| compound | symmetry | theory | remark | formation energy from the elements [eV atom⁻¹] | experiment |
|---|---|---|---|---|---|
| CuPZr3 | Cmcm, #63 | vdW-DF-C09 | doubtful: it includes the strain energy of another functional's geometry | -0.62 | - |
| GaKTe2 | I-42d, #122 | DFT (PBEsol) | - | -0.63 | - |
| Ag3Ni5Sn4Zr4 | P-43m, #215 | r2SCAN meta-GGA | - | -0.29 | - |
| CaCoNiSi2 | I-4, #82 | r2SCAN meta-GGA | - | -0.60 | - |
| NiSe2 (nickel diselenide) | Pa-3, #205 | HSE06 hybrid DFT | doubtful: it includes the strain energy of another functional's geometry | -0.20 | formation enthalpy = -108.9 kJ/mol (298 K, quoted from Gmelin's Handbook of Inorganic Chemistry) |
| BiNiRhSbSr | P4/nmm, #129 | SCAN | doubtful: it includes the strain energy of another functional's geometry | -0.59 | - |
| C4H3RuO4P | Cc | r2SCAN+D3(BJ) | - | -0.54 | - |
| BaCa2O9Sc4 | R-3m, #166 | WC | doubtful: it includes the strain energy of another functional's geometry | -3.50 | - |